Computed values

MACE-MPA-0 (machine-learned potential) gives tetragonal LuSbO4 (space group #88) a formation energy of -2.55 eV/atom. DFT-r2SCAN predicts that CuGaSiSe4 (space group Ama2) has a formation energy of -0.50 eV/atom. DFT-HSE06 gives rhombohedral Lu2SiSe (space group #166) a formation energy of -1.37 eV/atom. DFT-PBEsol predicts that hexagonal BaPd2 (space group #191) has a formation energy of -0.41 eV/atom. PET-OMat-S (machine-learned potential) predicts that tetragonal USb2 (space group #129) (remark: not the ground state) has a formation energy of -0.27 eV/atom. In the lab, it shows a formation enthalpy of -176 kJ/mol (at 298 K, from a table of recommended values). vdW-DF-C09 gives tetragonal TiAu6Zn (space group #123) (remark: doubtful: it includes the strain energy of another functional's geometry) a formation energy of -0.14 eV/atom. DFT (LDA) predicts that cubic Ti6IrPd (space group #200) (remark: doubtful: it includes the strain energy of another functional's geometry) has a formation energy of -0.48 eV/atom. optB88-vdW predicts that SrCoSn2Ge (space group I4mm) (remark: doubtful: it includes the strain energy of another functional's geometry) has a formation energy of -0.40 eV/atom. MACE-MPA-0 (machine-learned potential) predicts that monoclinic TaW2Ti4Mo2 (space group #12) has a formation energy of -0.06 eV/atom. DFT-PBEsol gives tetragonal Na3GaI4 (space group #139) a formation energy of -1.17 eV/atom. TPSS gives perovskite YGaO3 (remark: doubtful: it includes the strain energy of another functional's geometry) a formation energy of -2.82 eV/atom. DFT-HSE06 gives trigonal Cd2Hg3ZnS6 (space group #156) a formation energy of -0.49 eV/atom. DFT-r2SCAN gives tetragonal Li5PO (space group #123) a formation energy of -1.17 eV/atom. DFT-PBEsol predicts that trigonal Hf6PtSn (space group #147) has a formation energy of -0.45 eV/atom. DFT-PBEsol predicts that tetragonal Mn3Fe7Ni2Pd2 (space group #99) (remark: doubtful) has a formation energy of 0.03 eV/atom. r2SCAN+rVV10 gives rhombohedral Sn4GeTe5 (space group #166) (remark: doubtful: it includes the strain energy of another functional's geometry) a formation energy of -0.22 eV/atom.